* Cd3Sb2O8 (I41/a): r²SCAN, harmonic lowest optical phonon at Γ (negative if imaginary) by r2SCAN 57 cm⁻¹, highest phonon at Γ without the LO shift by r2SCAN 760 cm⁻¹, lowest phonon among the waves that double the cell (negative if imaginary) by r2SCAN 44 cm⁻¹, most imaginary phonon (negative, or 0 if there is none) by r2SCAN 0 cm⁻¹, top of the phonon spectrum by r2SCAN 760 cm⁻¹, mean phonon frequency by r2SCAN 331 cm⁻¹
* Hf4N5 (I4/m): r²SCAN, harmonic lowest optical phonon at Γ (negative if imaginary) by r2SCAN 75 cm⁻¹, highest phonon at Γ without the LO shift by r2SCAN 602 cm⁻¹, lowest phonon among the waves that double the cell (negative if imaginary) by r2SCAN 52 cm⁻¹, most imaginary phonon (negative, or 0 if there is none) by r2SCAN 0 cm⁻¹, top of the phonon spectrum by r2SCAN 674 cm⁻¹, mean phonon frequency by r2SCAN 342 cm⁻¹
* La3RhO7 (Cmcm): r²SCAN, harmonic lowest optical phonon at Γ (negative if imaginary) by r2SCAN -16 cm⁻¹, highest phonon at Γ without the LO shift by r2SCAN 605 cm⁻¹, lowest phonon among the waves that double the cell (negative if imaginary) by r2SCAN -116 cm⁻¹, most imaginary phonon (negative, or 0 if there is none) by r2SCAN -116 cm⁻¹, top of the phonon spectrum by r2SCAN 617 cm⁻¹
* AgCrP2S6 (P312): harmonic phonons (r²SCAN+rVV10, with PBEsol+U's Born charges) lowest optical phonon at Γ (negative if imaginary) by r2SCAN 59 cm⁻¹, highest phonon at Γ without the LO shift by r2SCAN 576 cm⁻¹, lowest phonon among the waves that double the cell (negative if imaginary) by r2SCAN 37 cm⁻¹, most imaginary phonon (negative, or 0 if there is none) by r2SCAN 0 cm⁻¹, top of the phonon spectrum by r2SCAN 595 cm⁻¹, mean phonon frequency by r2SCAN 260 cm⁻¹ [expt.: AgCrP2S6 (P2/c): highest zone-centre phonon 654.3 cm⁻¹ (300 K, Raman scattering)]
* V5O4S (P63/mmc): harmonic phonons (r²SCAN, with PBEsol+U's Born charges) lowest optical phonon at Γ (negative if imaginary) by r2SCAN 65 cm⁻¹, highest phonon at Γ without the LO shift by r2SCAN 461 cm⁻¹, lowest phonon among the waves that double the cell (negative if imaginary) by r2SCAN 33 cm⁻¹, most imaginary phonon (negative, or 0 if there is none) by r2SCAN 0 cm⁻¹, top of the phonon spectrum by r2SCAN 555 cm⁻¹, mean phonon frequency by r2SCAN 311 cm⁻¹
* Li2Ni9Si3O16 (Cm): harmonic phonons (r²SCAN, with PBEsol+U's Born charges) lowest optical phonon at Γ (negative if imaginary) by r2SCAN 69 cm⁻¹, highest phonon at Γ without the LO shift by r2SCAN 966 cm⁻¹, lowest phonon among the waves that double the cell (negative if imaginary) by r2SCAN 35 cm⁻¹, most imaginary phonon (negative, or 0 if there is none) by r2SCAN 0 cm⁻¹, top of the phonon spectrum by r2SCAN 981 cm⁻¹, mean phonon frequency by r2SCAN 405 cm⁻¹
* Pb2Be4O7 (P63mc): r²SCAN, harmonic lowest optical phonon at Γ (negative if imaginary) by r2SCAN 35 cm⁻¹, highest phonon at Γ without the LO shift by r2SCAN 895 cm⁻¹, lowest phonon among the waves that double the cell (negative if imaginary) by r2SCAN 26 cm⁻¹, most imaginary phonon (negative, or 0 if there is none) by r2SCAN 0 cm⁻¹, top of the phonon spectrum by r2SCAN 911 cm⁻¹, mean phonon frequency by r2SCAN 463 cm⁻¹
* UCoC2 (P4/nmm): r²SCAN, harmonic lowest optical phonon at Γ (negative if imaginary) by r2SCAN 107 cm⁻¹, highest phonon at Γ without the LO shift by r2SCAN 980 cm⁻¹, lowest phonon among the waves that double the cell (negative if imaginary) by r2SCAN 69 cm⁻¹, most imaginary phonon (negative, or 0 if there is none) by r2SCAN 0 cm⁻¹, top of the phonon spectrum by r2SCAN 980 cm⁻¹, mean phonon frequency by r2SCAN 351 cm⁻¹
* Cs2HgGe4Te8 (I-42m): r²SCAN+rVV10, harmonic lowest optical phonon at Γ (negative if imaginary) by r2SCAN 20 cm⁻¹, highest phonon at Γ without the LO shift by r2SCAN 276 cm⁻¹, lowest phonon among the waves that double the cell (negative if imaginary) by r2SCAN -5 cm⁻¹, top of the phonon spectrum by r2SCAN 278 cm⁻¹
* PbTa2O6 (Pnma), element: Pb: r²SCAN, harmonic lowest optical phonon at Γ (negative if imaginary) by r2SCAN 31 cm⁻¹, highest phonon at Γ without the LO shift by r2SCAN 909 cm⁻¹, lowest phonon among the waves that double the cell (negative if imaginary) by r2SCAN 26 cm⁻¹, most imaginary phonon (negative, or 0 if there is none) by r2SCAN 0 cm⁻¹, top of the phonon spectrum by r2SCAN 909 cm⁻¹, mean phonon frequency by r2SCAN 333 cm⁻¹
* monazite-type CaSO4: r²SCAN+rVV10, harmonic lowest optical phonon at Γ (negative if imaginary) by r2SCAN 57 cm⁻¹, highest phonon at Γ without the LO shift by r2SCAN 1244 cm⁻¹, lowest phonon among the waves that double the cell (negative if imaginary) by r2SCAN 42 cm⁻¹, most imaginary phonon (negative, or 0 if there is none) by r2SCAN 0 cm⁻¹, top of the phonon spectrum by r2SCAN 1275 cm⁻¹, mean phonon frequency by r2SCAN 490 cm⁻¹ [expt.: CaSO4 (Cmcm): highest zone-centre phonon 1160 cm⁻¹ (Raman)]
* Ba2Sc2O4(CO3) (P-3m1): r²SCAN, harmonic lowest optical phonon at Γ (negative if imaginary) by r2SCAN -120 cm⁻¹, highest phonon at Γ without the LO shift by r2SCAN 1445 cm⁻¹, lowest phonon among the waves that double the cell (negative if imaginary) by r2SCAN -120 cm⁻¹, most imaginary phonon (negative, or 0 if there is none) by r2SCAN -120 cm⁻¹, top of the phonon spectrum by r2SCAN 1511 cm⁻¹